Calculations on MgZr4InC2 (P-6m2) with HSE06 yield an atomic volume of 18.6 Å³ per atom.
With PET-OMat-S (machine-learned potential), we obtain for alpha-BiFeO3 (-1% biaxial strain in the (10-10) plane) an atomic volume of 12.8 Å³ per atom. As measured, unstrained BiFeO3 (R3c) has a volume of 12.40 Å³/atom (10 K, diffraction).